First-principles data

* Ga2AlAs2Sb in P3m1: r2SCAN a 4.116 angstrom, c-axis lattice parameter 20.38 angstrom, mass density 4.866 g/cm³, ⟨dNN⟩ 2.503 angstrom
* NbWCo10 intermetallic in P312, No. 149, pressure: 1.5 GPa: TM net spin moment 1.0 μB per atom
* C16H6Cl2N4 in P21/c, No. 14, pressure: 3 GPa: r2SCAN+D4 mean atomic volume 10 Å³/atom [experiment: C16H6Cl2N4 (P21/c) at ambient pressure: volume 11.69 Å³/atom (296 K, diffraction)]
* In2SnN (indium tin nitride) in P63/mmc, No. 194: SG4 heat of formation 0.2 eV/atom
* ZnGa2AsPO7 in R3, No. 146: SevenNet-0+D3(BJ) (machine-learned potential) lowest zone-center optical phonon frequency (negative if imaginary) -87.32 cm⁻¹
* Hf2V3Co intermetallic in R-3m, No. 166, pressure: 15 GPa: MACE-MPA-0 (machine-learned potential) mean atomic volume 14 Å³/atom
* TaWIr3Co3 intermetallic in Amm2, No. 38: PET-OMat-S (machine-learned potential) heat of formation -0.3 eV/atom
* KLi2InF6 in R-3: G0W0+BSE EB of the lowest-lying direct exciton 2.745 eV, lowest dipole-allowed exciton energy 7.400 eV, BSE refractive index at 589 nm 1.376
* RhSbS in Pmn21, No. 31: PET-MAD-S 1.6 (machine-learned potential) mean atomic volume 19 Å³/atom
* Ga2AlN3 (gallium aluminum nitride) in P3m1, No. 156, (0001) plane strained biaxially by -1%: PET-OMat-S (machine-learned potential) strain energy Es 3.032 meV per atom, average in-plane stress (σxx + σyy)/2 (tensile > 0) -4.360 GPa
* α-CO, -3.6% strain applied along the [001] axis: HSE06+D3 (remark: doubtful: the cells may differ in a second way, such as a distortion that only some of them made, so their differences needn't come from the stated change) theoretical direct band gap 7.945 eV
* Fe5Pt3 in I-4m2: MACE-MPA-0 (machine-learned potential) heat of formation -0.1 eV/atom
* Ag3PS4 in P-43m: PET-OMAD-S (machine-learned potential) mean atomic volume 21 Å³/atom [experiment: Ag3PS4 (Pmn21): volume 21.32 Å³/atom (diffraction)]
* Ag2HgGeO4 in Aem2, No. 39: r2SCAN relative energy E_rel (reference: Fmm2 ordering) 1.374 meV per atom
* WMo2TaO8 in P2/m: PET-MAD-S 1.6 (machine-learned potential) mean atomic volume 11 Å³/atom
* MnFe3Pd3Ni intermetallic in Pmm2, No. 25: PBEsol+DMFT maximum long-time d-shell magnetic moment in the paramagnetic phase 3.636 μ_B, largest unscreened (instantaneous) d-shell local moment 3.777 μ_B
* Co5CuAl4 intermetallic in P4/mmm, No. 123: r2SCAN mean atomic volume 11 Å³/atom
* rutile VO2, applied [001]–[100] shear of +3%: r2SCAN+D3(BJ) electronic DOS in a window of about ±0.2 eV centered on the Fermi energy 0.453 states/eV per atom, spin polarization around the Fermi energy 100 %, maximum local spin moment 0.950 μ_B, strain energy Es 3.648 meV per atom, shear stress 4.004 GPa
* MgZrNi4 intermetallic in F-43m, No. 216: PBEsol theoretical energy band gap 0.0 eV
* C9H8BrNS in P-1, No. 2, pressure: 0.5 GPa: vdW-DF-C09 (remark: doubtful: the cells may differ in a second way, such as a distortion that only some of them made, so their differences needn't come from the stated change) CBM effective mass 2.16 m0
* V2In in Cmcm: LDA B0 164 GPa
* Na2BaNb2O7 in I4/mmm: TPSS theoretical energy band gap 1.7 eV
* C8H6N2O2S4 in P-1, No. 2, pressure: 1.5 GPa: BEEF-vdW harmonic mean of the directional hole effective masses 0.651 m0
* C2H5O3Re in P21/c, No. 14, pressure: 6 GPa: SCAN (remark: doubtful) harmonic mean of the directional hole effective masses 3.236 m0
* ordered Hf0.5Zr0.5CoNiZn in P-4m2, No. 115: PBEsol a 4.278 angstrom, c-axis lattice parameter 5.813 angstrom, mass density 9.924 g/cm³, ⟨dNN⟩ 2.583 angstrom
* CrI3 (chromium iodide) in Pm-3m, No. 221: r2SCAN electronic DOS in a window of about ±0.2 eV centered on the Fermi energy 1.162 states/eV per atom, Fermi-surface average of vF 2.126 10⁵ m/s, spin polarization around the Fermi energy 84.56 %, maximum local spin moment 4.002 μ_B [experiment: CrI3 (R-3): ordered moment 3 μB (for Cr, 4 K, neutron powder diffraction)]
* Hf8FeCoZn2 intermetallic in I4/mmm, No. 139: PBEsol a 4.460 angstrom, c-axis lattice parameter 21.73 angstrom, mass density 12.86 g/cm³, ⟨dNN⟩ 2.794 angstrom
* TiMn2Te6 (titanium manganese telluride) in C2/m, No. 12, applied [010]–[001] shear of +4.5%: TM electronic DOS in a window of about ±0.2 eV centered on the Fermi energy 0.492 states/eV per atom, spin polarization around the Fermi energy -32.72 %, maximum local spin moment 2.829 μ_B
* gamma-TiAl, +2.25% strain applied along the [110] axis: MACE-MPA-0 (machine-learned potential) mean atomic volume 16 Å³/atom
* Ga4NP2As in Cm, No. 8, -1.5% strain applied along the [001] axis: PBEsol strain energy Es 1.811 meV per atom, σ_uniaxial (tensile > 0) -2.102 GPa
* KGeBiI6 in P312: r2SCAN (remark: doubtful) harmonic mean of the directional hole effective masses 4.681 m0
* SiF4 in C2/c, No. 15, (001) plane strained biaxially by -1%: DD-r2SCANH theoretical direct band gap 15.47 eV